Calculated properties

Crystal; Symmetry; Case; Functional; Remark; Highest Γ-point phonon frequency [cm⁻¹]; measured
hexagonal-diamond Ge; P63/mmc; +1.2% biaxial strain in the (0001) plane; GFN1-xTB (tight binding); without LO-TO splitting; 225; unstrained Ge (4-layer polytype, P63/mmc): highest zone-centre phonon 299 cm⁻¹ (powder, Raman)